Computed values

Calculations on a tantalum dopant on an yttrium site (Ta_{Y}) in tetragonal yttrium disilicide (1/10 substitution) with DFT-r2SCAN yield a substitution energy of 3.16 eV.
Calculations on Sb2Se5 (space group C2/m) with SevenNet-l3i5+D3(BJ) (machine-learned potential) yield a ΔH_f of -0.06 eV per atom.
Calculations on the (100) surface of ScMnSi (space group P4/nmm) (9.4 Å film) with DFT-r2SCAN yield a density of states within about 0.2 eV of the Fermi energy of 0.570 states/eV per atom, a spin polarization near the Fermi level of -8.38 % and a highest spin moment of any atom of 3.415 Bohr magnetons.
With SevenNet-0 (machine-learned potential), we obtain for trigonal Sr2YS3 (space group P-3m1) (remark: without LO-TO splitting) an ω_max(Γ) of 246 cm⁻¹.
With GW (G0W0@r2SCAN), we obtain for tetragonal NaAlSe2 (space group I-42d) a calculated minimum direct band gap of 4.292 eV.
With DFT-PBEsol, we obtain for a neutral cobalt vacancy defect (Vac_{Co}) in cubic ScRhCoIn (space group F-43m) (32-atom simulation cell, with respect to the elemental phases) a defect formation enthalpy ΔH_f of 0.49 eV.
With DFT (LDA), we obtain for tetragonal Sc6ZrSe8 (space group I4/mmm) a density of states within about 0.4 eV of the Fermi energy of 0.528 states/eV per atom.
With DFT-PBEsol, we obtain for tetragonal RbKMgH4 (space group I4mm) a lattice parameter a of 4.054 angstrom and a lattice constant c of 13.77 angstrom.
Calculations on rhombohedral CoPt2Cu (space group R-3m) with DFT-PBEsol yield a volume per atom of 13.2 Å³/atom.
Calculations on the (11-20) surface plane of trigonal CsScMnBr6 (space group P312) (13.6 Å thick film) with DFT-HSE06 yield an ionization potential of 7.31 eV.
Calculations on Sb substituting for P in Sr4PSe2 (space group P21/m) (1 in 4) with DFT-r2SCAN yield a density of states within about 0.4 eV of the Fermi energy of 0.402 states/eV per atom.
Calculations on triclinic K3ZnF6 (space group P-1) with r2SCAN+D3(BJ)-ATM yield a density of states within about 0.4 eV of the Fermi energy of 0.572 states/eV per atom.
Calculations on the (100) surface plane of monoclinic Zr3W3N4 (space group C2) (3.9 Å thick film) with DFT-PBEsol yield a work function of 3.32 eV.
Calculations on the (001) surface of Sr3In2P4 (space group Pnnm) (8.6 Å film) with r2SCAN+D4 yield an ionization potential of 4.04 eV.
Calculations on cubic CaMgYZn (space group F-43m) with r2SCAN+SOC yield a ΔH_f of -0.15 eV per atom.
With TM, we obtain for the (110) surface plane of tetragonal Cd2OTe (space group I-42d) (4.1 Å thick film) an ionization potential of 5.69 eV.
With r2SCAN+D3(BJ)+SOC, we obtain for a tin dopant on an arsenic site (Sn_{As}) (site 3 of 4) in triclinic Ga4Al3As4Sb3 (space group P1) (1/8 substitution) (remark: doubtful: it includes the strain energy of another functional's geometry) a substitution energy of 1.62 eV.
With PET-MAD-S 1.6 (machine-learned potential), we obtain for orthorhombic Fr2MgSeS (space group Ima2) a ΔH_f of -1.41 eV per atom.
With DFT-r2SCAN, we obtain for an aluminum dopant on a silicon site (Al_{Si}) in tetragonal La2Fe2GeSi (space group P4mm) (1/4 substitution) a density of states within about 0.4 eV of the Fermi energy of 0.852 states/eV per atom.
With PET-MAD-S 1.6 (machine-learned potential), we obtain for a neutral Sb vacancy in AuSb (space group Fm-3m) (32-atom cell, Sb-rich) a defect formation enthalpy ΔH_f of 0.72 eV.
With r2SCAN+rVV10, we obtain for a molybdenum dopant on an iron site (Mo_{Fe}) in α-BFO (1/6 substitution) a calculated largest energy gap near the Fermi level of 1.301 eV and a calculated HOMO-LUMO energy gap ΔE_HL of 0.219 eV.
Calculations on Sb substituting for Si in Mg2SnSiN4 (space group I-4) (under -1.5% of biaxial strain in the (001) plane, 1 in 4) with DFT (LDA) (remark: doubtful: it includes the strain energy of another functional's geometry) yield a substitution energy of 6.13 eV.
With SG4, we obtain for tetragonal Ag2GaGeTe4 (space group I-4) a density of states within about 0.4 eV of the Fermi energy of 0.316 states/eV per atom.
Calculations on the (010) surface of MoPd2Ge3 (space group Pmc21) (9.3 Å film) with DFT-PBEsol yield a density of states within about 0.2 eV of the Fermi energy of 0.635 states/eV per atom.
With DFT (LDA), we obtain for a neutral gallium vacancy defect (Vac_{Ga}) in monoclinic BiGaO3 (space group P2_1/c) (40-atom simulation cell, with respect to the elemental phases) (remark: doubtful: it includes the strain energy of another functional's geometry) a defect formation enthalpy ΔH_f of 7.80 eV.
Calculations on rhombohedral Ba3Au (space group R-3m) with DFT-PBEsol yield a Debye temperature (elastic) of 95.24 K.
Calculations on an arsenic dopant on a tin site (As_{Sn}) in rhombohedral ScSnO2 (space group R-3m) (1/7 substitution) with r2SCAN+rVV10 yield a density of states within about 0.4 eV of the Fermi energy of 0.130 states/eV per atom.
With HSE12, we obtain for a neutral aluminum-on-platinum antisite defect (Al_{Pt}) (4-fold site) in tetragonal Ca2Pt3CuAl4 (space group P-4m2) (30-atom supercell) a density of states within about 0.4 eV of the Fermi energy of 0.358 states/eV per atom.
With DFT-PBEsol, we obtain for a silicon dopant on an oxygen site (Si_{O}) (4-fold site) in M-yttrium niobate (1/16 substitution) a calculated largest energy gap near the Fermi level of 1.992 eV and a calculated HOMO-LUMO energy gap ΔE_HL of 0.603 eV. In experiments on undoped YNbO4 (monoclinic fergusonite, C2/c), the band gap is 4.56 eV (powder, 300 K, diffuse reflectance).
Calculations on the (001) surface plane of orthorhombic TaRhP (space group Pnma) (14.3 Å thick film) with HISS yield a work function of 4.45 eV.
Calculations on the (11-20) surface plane of trigonal GaPbIO6 (space group P312) (10.3 Å thick film) with HSEsol yield a calculated energy gap of 3.56 eV.
With DFT-PBEsol, we obtain for the (100) surface plane of orthorhombic IrSbS (space group Pca2_1) (12.1 Å thick film) a conduction band minimum below the vacuum level of 4.78 eV.